{"formula": "Hf2 Mo1 Pd1 (110)", "sg": "P4/mmm", "case": "4.7 Å slab", "xc": "r2SCAN meta-GGA", "specific surface energy [J m-2]": 2.10}
{"formula": "sillimanite (Al2SiO5)", "sg": "Pnma", "xc": "r2SCAN meta-GGA", "calculated widest band gap in the vicinity of the Fermi level [eV]": 5.960, "calculated E_LUMO − E_HOMO [eV]": 5.960, "measured": "band gap = 9.1 eV (single crystal, XPS valence edge plus core-level electron energy loss onset)"}